[WC] L10 FeNi in No. 123, +3.6% shear strain between [110] and [001]: magnetic moment = 1.57 Bohr magnetons per atom [measured: unstrained Fe0.5Ni0.5 (alloy, Fm-3m): saturation moment per atom 1.65 μB (magnetisation)]
[r2SCAN] IrCo3SiGe in No. 6: magnetic moment = 0.51 Bohr magnetons per atom
[PBE] PdPtCoMn in No. 47: magnetic moment = 1.39 Bohr magnetons per atom
[PBE+U] Rb3PtMnO4 in Cmcm: magnetic moment = 0.00 Bohr magnetons per atom
[PBE] CrKSe2 in No. 166, +1.5% biaxial strain in the (0001) plane: magnetic moment = 0.75 Bohr magnetons per atom [measured: unstrained CrKSe2 (R-3m): saturation moment per atom 0.6825 μB (in a saturating field, 2 K, vibrating-sample magnetometry)]
[LDA (VWN)] Al2NiTi in No. 225, at 4.5 GPa (remark: doubtful): magnetic moment = 0.00 Bohr magnetons per atom
[PBEsol] Zn4MnS5 in No. 156, -1.6% biaxial strain in the (11-20) plane: magnetic moment = 0.50 Bohr magnetons per atom
[PW91] VTe2, sheet, on the lattice of CrTe2: magnetic moment = 0.00 Bohr magnetons per atom
[PBE+U] V2YBaO6 in No. 2: magnetic moment = 0.30 Bohr magnetons per atom
[rSCAN] CeNaO2 in No. 141: magnetic moment = 0.25 Bohr magnetons per atom
[LDA] NiPtFeMn in No. 47, +4.5% shear strain between [100] and [010]: magnetic moment = 0.00 Bohr magnetons per atom
[r2SCAN] CoTl2SiO4 in No. 7: magnetic moment = 0.38 Bohr magnetons per atom
[SCAN] Co4Rh in No. 166, +1.5% uniaxial strain along [0001]: magnetic moment = 1.62 Bohr magnetons per atom
[PBEsol] Cu3Pt3Co in No. 44, +2.25% biaxial strain in the (001) plane: magnetic moment = 0.32 Bohr magnetons per atom
[r2SCAN] MnHgRbF6 in No. 74: magnetic moment = 0.00 Bohr magnetons per atom
[r2SCAN] Al3MnO6 in No. 146: magnetic moment = 0.40 Bohr magnetons per atom